Calculations on orthorhombic Ba$_3$SrAsBiO (No. 44) with HISS yield a bulk modulus B$_0$ of 39 GPa.
With hybrid DFT (HSE06), we obtain for hexagonal VCrIr$_3$Mn$_3$ (No. 187) a D(E) averaged from about 0.2 eV below to about 0.2 eV above E$_F$ of 0.957 states/eV per atom.
Calculations on TaPt (R-3m) with DFT (LDA) (remark: doubtful: it includes the strain energy of another functional's geometry) yield a ΔE$_f$ of -0.35 eV atom⁻¹.
Calculations on tetragonal LiSrSb (No. 129) with DFT (PBEsol) yield a lowest q = 0 optical phonon frequency ν$_{opt}$ (minus sign if imaginary) of 73.27 1/cm.
With hybrid DFT (HSE06), we obtain for cubic Nb$_6$RhAu (No. 200) a bulk modulus B$_0$ of 213 GPa.
With hybrid DFT (HSE06), we obtain for orthorhombic TaMoCN (No. 31) (remark: doubtful: it includes the strain energy of another functional's geometry) a ΔE$_f$ of -0.51 eV atom⁻¹.
Calculations on rhombohedral KIrSe$_2$ (No. 160) with PET-OMat-S (machine-learned potential) yield a lowest q = 0 optical phonon frequency ν$_{opt}$ (minus sign if imaginary) of 91.63 1/cm.
With DFT (r2SCAN), we obtain for orthorhombic ScAl$_2$N$_3$ (No. 44) a cell parameter a of 3.190 Å, a length of lattice vector b of 9.691 Å, a lattice parameter c of 4.527 Å, a density of 3.345 g cm⁻³ and an average nearest-neighbor distance ⟨d$_{NN}$⟩ of 1.924 Å.
With GFN1-xTB (tight binding), we obtain for orthorhombic GeSiC (No. 44) a cell volume per atom of 15.4 A^3/atom.
Calculations on rhombohedral YZn$_2$Al (No. 166) with DFT (r2SCAN) yield a ΔE$_f$ of -0.36 eV atom⁻¹.
Calculations on trigonal In$_2$GaTe$_3$ (No. 164) (-2% biaxial strain in the (0001) plane) with DFT (PBEsol) yield an average of the two in-plane principal stresses (tension taken as positive) of -1.314 GPa.
With optB88-vdW, we obtain for trigonal Sn$_2$GeS$_2$Se$_4$ (No. 156) a modulus of rigidity (Hill average) of 16.67 GPa, a VRH Young's modulus of 42.98 GPa, a stiffness matrix element C11 of 97.48 GPa, a stiffness matrix element C12 of 33.64 GPa, a stiffness matrix element C13 of 18.73 GPa and a stiffness matrix element C33 of 29.01 GPa.
Calculations on monoclinic MgBiAsO$_4$ (No. 8) with MGGAC yield an electron effective mass m* of 0.55 m_e.
Calculations on cubic MnZrF6 (Fm-3m) (-0.5% biaxial strain in the (001) plane) with r²SCAN+rVV10 yield a net magnetization of 0.62 Bohr magnetons per atom.
Calculations on monoclinic Cs$_2$Pb$_2$STe$_2$ (No. 12) with vdW-DF3-opt2 yield a cell volume per atom of 42.6 A^3/atom.
Calculations on rhombohedral H$_4$SnNI$_3$ (No. 146) (on the lattice of H4SnNBr3) with hybrid DFT (HSE06) (remark: without LO-TO splitting) yield a highest optical phonon frequency at Γ of 3418 1/cm.
Calculations on rhombohedral In$_2$Ga$_2$PAs$_3$ (No. 160) with optPBE-vdW yield a lowest q = 0 optical phonon frequency ν$_{opt}$ (minus sign if imaginary) of 37.90 1/cm.
With hybrid DFT (HSE06), we obtain for hR24-tungsten triboride a ΔE$_f$ of -0.31 eV atom⁻¹.
With DFT (r2SCAN), we obtain for rhombohedral Sc$_2$InS (No. 166) an e-ph resistivity at room temperature (I ∥ ab) of 25.25 micro-ohm cm, a ρ$_{ph}$(300 K) along c of 38.48 micro-ohm cm, an electron-phonon mass enhancement parameter λ of 0.314 and an electron MFP at room temperature of 6.368 nm.
Calculations on LaPdZnGe2 (I-4m2) (-1% biaxial strain in the (110) plane) with DFT (r2SCAN) yield a D(E) averaged from about 0.2 eV below to about 0.2 eV above E$_F$ of 0.243 states/eV per atom, a ΔE vs. the undeformed cell of 2.042 meV/atom and an average of the two in-plane principal stresses (tension taken as positive) of -1.716 GPa.
With r²SCAN+rVV10+SOC, we obtain for GeSi (Iba2) a cell volume per atom of 19.4 A^3/atom.
Calculations on Nb6RuAu (Pm-3) with HSE03 (remark: without LO-TO splitting) yield a highest optical phonon frequency at Γ of 288 1/cm.
Calculations on orthorhombic MoAlSi (No. 43) with DFT (PBEsol) yield a bulk modulus B$_0$ of 189 GPa.
With DFT (PBEsol), we obtain for trigonal LaYCN$_2$O$_2$ (No. 156) a ΔE$_f$ of -2.18 eV atom⁻¹.
With DFT (r2SCAN), we obtain for tetragonal SrPd$_2$Ge$_2$ (No. 139) an e-ph resistivity at room temperature (I ∥ ab) of 35.48 micro-ohm cm, a ρ$_{ph}$(300 K) along c of 25.59 micro-ohm cm, an electron-phonon mass enhancement parameter λ of 0.770 and an electron MFP at room temperature of 4.098 nm.
With GFN1-xTB (tight binding), we obtain for rhombohedral Ti$_3$MoC$_4$ (No. 166) a stiffness matrix element C44 of 127.5 GPa, a ν$_{VRH}$ of 0.271, a polycrystalline longitudinal sound velocity of 8.129 km/s, a transverse wave speed c$_T$ in a polycrystalline solid of 4.559 km/s and a Debye characteristic temperature from elastic data of 701.5 K.
Calculations on cubic Ba$_2$CeRuO$_6$ (No. 225) with SevenNet-0 (machine-learned potential) yield a lowest q = 0 optical phonon frequency ν$_{opt}$ (minus sign if imaginary) of 37.49 1/cm.
Calculations on rhombohedral ordered Ga$_{0.2}$Al$_{0.8}$As (No. 160) with r²SCAN+D3(BJ) yield a cell volume per atom of 22.5 A^3/atom.
In experiments on SrF2 (Fm-3m), the volume is 16.26 Å³/atom (diffraction). Calculations on orthorhombic SrF$_2$ (strontium difluoride) (No. 58) with DFT (PBEsol) yield a cell volume per atom of 19.2 A^3/atom.
Calculations on triclinic TlTeS (No. 1) (+2.25% biaxial strain in the (001) plane) with MACE-MPA-0 (machine-learned potential) yield a cell volume per atom of 33.9 A^3/atom.
With DFT (PBEsol), we obtain for CdIn2GeAs4 (I-42m) a cell volume per atom of 26.6 A^3/atom.
Calculations on rhombohedral ordered CdS$_{0.25}$Se$_{0.75}$ (No. 160) (+2% biaxial strain in the (0001) plane, other dimensions held) with DFT (r2SCAN) yield a lowest q = 0 optical phonon frequency ν$_{opt}$ (minus sign if imaginary) of 29.83 1/cm.